Sn4Pt (#68) | r2SCAN | a-axis length: 6.469 Å | b-axis lattice constant: 11.53 Å | c: 6.435 Å | mass density: 9.274 g cm⁻³ | nearest-neighbor distance averaged over all atoms: 2.801 Å; vs experimental value: a = 6.418, b = 11.366, c = 6.384 Å (orthorhombic Sn4Pt, Ccce setting, diffraction refinement, on the paper's own axes)
NiPdGe2 (#11) | PBEsol | a-axis length: 5.522 Å | b-axis lattice constant: 3.509 Å | c: 5.992 Å | mass density: 8.877 g cm⁻³ | nearest-neighbor distance averaged over all atoms: 2.387 Å | cell angle beta (conventional cell): 90.29 degrees
ZrSi2O6 (C222), -3% uniaxial strain along [010] | PBEsol | a-axis length: 5.208 Å | b-axis lattice constant: 9.622 Å | c: 6.111 Å | mass density: 2.640 g cm⁻³ | nearest-neighbor distance averaged over all atoms: 1.658 Å | minimum first-shell coordination distance d_min of Zr: 1.944 Å
AlNiY3S7 (#173), spin polarization neglected | PBE | a-axis length: 9.568 Å | c: 6.119 Å | mass density: 3.949 g cm⁻³ | nearest-neighbor distance averaged over all atoms: 2.429 Å
ordered GaP0.6As0.4 (#160), -1.2% (0001) biaxial strain | PBE | a-axis length: 3.912 Å | c: 48.76 Å | mass density: 4.558 g cm⁻³ | nearest-neighbor distance averaged over all atoms: 2.394 Å | minimum first-shell coordination distance d_min of P: 2.381 Å | longest P–neighbour distance in the first coordination sphere: 2.392 Å
WNbS2Te2 (#156) | PBE+D3(BJ) | a-axis length: 3.386 Å | c: 12.87 Å | mass density: 7.747 g cm⁻³ | nearest-neighbor distance averaged over all atoms: 2.544 Å | minimum first-shell coordination distance d_min of Te: 2.724 Å | longest Te–neighbour distance in the first coordination sphere: 2.783 Å
La2NiZnS6 (R-3), at 2 GPa | PBE | a-axis length: 6.876 Å | c: 14.30 Å | mass density: 5.055 g cm⁻³ | nearest-neighbor distance averaged over all atoms: 2.432 Å | minimum first-shell coordination distance d_min of La: 2.858 Å | longest La–neighbour distance in the first coordination sphere: 3.598 Å
Al8ZrBa (#12) | r2SCAN | a-axis length: 11.88 Å | b-axis lattice constant: 4.582 Å | c: 8.118 Å | mass density: 3.562 g cm⁻³ | nearest-neighbor distance averaged over all atoms: 2.707 Å | cell angle beta (conventional cell): 110.4 degrees